DFT results

When awaruite (Ni3Fe) (+3% isotropic strain within the (111) plane) is calculated with HSE06, the volume is 12 Å³ per atom. Experiment gives unstrained Ni3Fe (Pm-3m) a volume of 11.14 Å³/atom (diffraction).

When Mg5MnS6 (space group C2/m) is calculated with PBEsol, the volume is 17 Å³ per atom.

We ran MACE-MPA-0 (machine-learned potential) on La6BiSbSe6 (space group Cm) and found that its volume is 37 Å³ per atom.

When SbS2 (space group C2/m) (initial space group C2/m) is calculated with rev-vdW-DF2, the volume is 23 Å³ per atom.

When Ca2IrZnC (space group P4/mmm) (20 GPa) is calculated with PBEsol, the volume is 16 Å³ per atom.

We ran r2SCAN+D3(BJ)-ATM on Cs2KHSe2O8 (space group C2/m) and found that its volume is 18 Å³ per atom.

We ran CHGNet 0.3.0 (machine-learned potential) on NaLi2MoO4 (space group P-421m) and found that its volume is 10 Å³ per atom.

We ran r2SCAN on MnB2 (space group P6/mmm) and found that its volume is 8 Å³ per atom. Experimentally, it has a volume of 7.92 Å³/atom (diffraction).

We ran PBEsol on LiGe2P3 (space group Imm2) (remark: doubtful: it relaxed to a cell whose proportions differ from the given one's by over 8%) and found that its volume is 20 Å³ per atom.

We ran r2SCAN on Ta7Ni (space group I4/mmm) (3 GPa) and found that its volume is 17 Å³ per atom.

We ran MACE-MPA-0 (machine-learned potential) on rhombohedral AgBiSe2 (space group R-3m) (1.5 GPa) and found that its volume is 25 Å³ per atom. In the lab, AgBiSe2 (R-3m) at ambient pressure shows a volume of 24.77 Å³/atom (diffraction).

We ran HSE06 on UCu2Si2 (space group I4/mmm) and found that its volume is 16 Å³ per atom. As measured, it has a volume of 15.75 Å³/atom (diffraction).

When RbHfBr3 (space group P63/mmc) is calculated with LDA, the volume is 28 Å³ per atom.

When ordered Hf0.75Ti0.25RhSi (space group P-1) is calculated with PET-OMAD-S (machine-learned potential), the volume is 15 Å³ per atom.

We ran HSE06 on LiMgLa2Ru2Si4 (space group C222) (-1.5% isotropic strain within the (001) plane) and found that its volume is 18 Å³ per atom.

When Pb4Zn3Se7 (space group R3m) (1 GPa) is calculated with PBEsol, the volume is 23 Å³ per atom.